{"compound": "C18H10Cl2O2S2", "space_group": "P-1", "system": "+1.5% uniaxial strain along [100]", "expt.": "unstrained C18H10Cl2O2S2 (P-1): volume = 11.20 Å³/atom (130 K, diffraction)", "method": "rVV10", "atomic volume [Å3/atom]": 11.0}
{"compound": "CaZn", "space_group": "Cmcm", "method": "DFT-LDA", "remark": "doubtful", "avg. Fermi velocity vF [10⁵ m/s]": 4.431}
{"compound": "cubic CsPbBr3", "space_group": "Pm-3m", "method": "DFT (PBEsol)", "formation energy per atom [eV/atom]": -1.41}
{"compound": "BeZn3SeTe3", "space_group": "Amm2", "method": "r2SCAN meta-GGA", "hole eff. mass (directional harmonic avg.) [m0]": 0.271}
{"compound": "SrMgCr2O8", "space_group": "I-4m2", "method": "SCAN+rVV10", "average electron effective mass [m0]": 1.53}
{"compound": "rhombohedral perovskite LaCuO3", "system": "biaxially strained by -1% in the (0001) plane", "expt.": "unstrained LaCuO3 (R-3c): volume = 11.54 Å³/atom (diffraction)", "method": "DFT (PBEsol)", "atomic volume [Å3/atom]": 11.2}
{"compound": "Fe5Ga2Ge", "space_group": "I4/mmm", "method": "MACE-MPA-0 (machine-learned potential)", "remark": "without LO-TO splitting", "top zone-centre optical mode [cm⁻¹]": 241}
{"compound": "Hf2LiNi3Al2", "space_group": "P3m1", "system": "with the lattice vectors of Hf2PdNi3Al2", "method": "DFT (PBEsol)", "average DOS within approximately ±0.2 eV of the Fermi level [states/eV per atom]": 0.631}
{"compound": "Ta3Pd", "space_group": "Pm-3n", "method": "DFT (PBEsol)", "average DOS within approximately ±0.2 eV of the Fermi level [states/eV per atom]": 1.054, "GH [GPa]": 94.93, "Hill Young's modulus EH [GPa]": 249.4, "C11 [GPa]": 432.7, "C12 [GPa]": 118.8, "C44 [GPa]": 66.98}
{"compound": "Rb5AgO2S", "space_group": "P4/mmm", "method": "HSE06 hybrid DFT", "formation energy per atom [eV/atom]": -0.95}
{"compound": "Co2Pt5Ni3", "space_group": "C2/m", "system": "+1.6% biaxial strain in the (001) plane", "method": "r²SCAN-L", "average DOS within approximately ±0.2 eV of the Fermi level [states/eV per atom]": 1.061, "spin polarization near the Fermi level [%]": -59.27, "largest on-site spin moment [μB]": 1.976}
{"compound": "Ta2NbRe4", "space_group": "C2/m", "method": "MACE-MPA-0 (machine-learned potential)", "lowest zone-center optical phonon frequency (negative if imaginary) [cm⁻¹]": 102.3}
{"compound": "CoPdAu2In", "space_group": "P3m1", "system": "+2% [0001] uniaxial strain", "method": "AM05", "calculated band gap [eV]": 0.00}
{"compound": "C14H14N4O6", "space_group": "P-1", "system": "under an applied pressure of 6 GPa", "method": "r²SCAN+D3(BJ)", "lowest zone-center optical phonon frequency (negative if imaginary) [cm⁻¹]": 55.00}
{"compound": "ordered RuSi0.75Ge0.25", "space_group": "R3", "system": "+1.2% [1-100] uniaxial strain", "method": "HSE06 hybrid DFT", "calculated band gap [eV]": 0.64}
{"compound": "Sr4PSbICl", "space_group": "P1", "method": "DFT (PBEsol)", "average electron effective mass [m0]": 0.51}
{"compound": "SiC", "space_group": "P4122", "expt.": "SiC (24-layer polytype, R3m): volume = 10.37 Å³/atom (diffraction)", "method": "DFT (PBEsol)", "atomic volume [Å3/atom]": 10.9}
{"compound": "Sc2CoAlO6", "space_group": "R3", "method": "r2SCAN meta-GGA", "atomic volume [Å3/atom]": 9.8}
{"compound": "USb2O6", "space_group": "P-3m1", "method": "HSE06 hybrid DFT", "calculated minimum vertical band gap [eV]": 2.395}
{"compound": "Ag2ZnO4", "space_group": "I41/a", "method": "MACE-MPA-0 (machine-learned potential)", "formation energy per atom [eV/atom]": -0.45}
{"compound": "MnCuZn6", "space_group": "P4/mmm", "system": "+3% biaxial strain in the (001) plane", "method": "PET-OMat-S (machine-learned potential)", "atomic volume [Å3/atom]": 14.1}
{"compound": "ScIrAl", "space_group": "P-62m", "method": "PET-OMat-S (machine-learned potential)", "remark": "doubtful: it relaxed to a cell whose proportions differ from the given one's by over 8%", "atomic volume [Å3/atom]": 17.3}
{"compound": "Co2As", "space_group": "I4/mmm", "expt.": "Co2As (P-62m): volume = 12.40 Å³/atom (diffraction)", "method": "SevenNet-l3i5 (machine-learned potential)", "atomic volume [Å3/atom]": 13.3}
{"compound": "Y2Cr2C3", "space_group": "C2/m", "system": "biaxially strained by +2% in the (001) plane, cell otherwise fixed", "method": "MS-B86bl", "average DOS within approximately ±0.2 eV of the Fermi level [states/eV per atom]": 0.671, "E_strain [meV atom⁻¹]": 11.53, "avg. in-plane stress (+ = tension) [GPa]": 6.562}
{"compound": "NaMgYI6", "space_group": "P312", "method": "DFT (PBEsol)", "remark": "without LO-TO splitting", "top zone-centre optical mode [cm⁻¹]": 217}
{"compound": "paramelaconite (Cu4O3)", "system": "-1.5% [100] uniaxial strain", "method": "DFT (PBEsol)", "net spin moment [μB per atom]": 0.13}
{"compound": "α-Bi2SeO5", "system": "biaxially strained by +4.5% in the (010) plane", "method": "PET-OMat-S+D3(BJ) (machine-learned potential)", "E_strain [meV atom⁻¹]": 17.33, "avg. in-plane stress (+ = tension) [GPa]": 3.461}
{"compound": "cubic K2TeBr6", "system": "-1% [001] uniaxial strain", "method": "HSE06 hybrid DFT", "remark": "doubtful", "hole eff. mass (directional harmonic avg.) [m0]": 1.470}
{"compound": "L21 Cu2MnSn", "system": "all spins aligned parallel", "expt.": "Cu2MnSn (Heusler, Fm-3m): ordered moment = 4.1 μB (for Mn)", "method": "DFT (PBEsol)", "largest on-site spin moment [μB]": 3.571, "average DOS within approximately ±0.4 eV of the Fermi level [states/eV per atom]": 0.383, "spin polarization near the Fermi level [%]": -32.26}
{"compound": "TlSe-type InGaSe2", "space_group": "I4/mcm", "system": "+1.2% biaxial strain in the (001) plane", "method": "optPBE-vdW", "atomic volume [Å3/atom]": 27.7}
{"compound": "ordered ZnSn0.5Ge0.5N2", "space_group": "Pmn21", "system": "biaxially strained by +0.75% in the (010) plane", "method": "DFT (PBEsol)", "atomic volume [Å3/atom]": 12.4}
{"compound": "Lu2SeO5", "space_group": "Aem2", "method": "optPBE-vdW", "remark": "doubtful: the cell isn't fully relaxed", "calculated minimum vertical band gap [eV]": 2.969}